| Compound | Symmetry | System | Functional | Result | measured |
|---|---|---|---|---|---|
| Na3 O4 Sb1 | P-43n | +2% biaxial strain in the (111) plane | r2SCAN+rVV10 | calculated lowest direct bandgap 2.885 eV | - |
| Ba2ZrNbO6 | P4/mmm | - | SevenNet-l3i5 (machine-learned potential) | B0 150 GPa | - |
| antifluorite Na2Se | Fm-3m | - | DFT (PBE) | average volume per atom 27 Å³ per atom | volume = 26.31 Å³/atom (diffraction) |
| MnCoNi2 | Pmmm | -3.6% uniaxial strain along [100] | r2SCAN meta-GGA | density of states N(E) averaged over approximately EF ± 0.4 eV 0.901 states/eV per atom; largest single-site spin moment (m_max) 3.402 μ_B | - |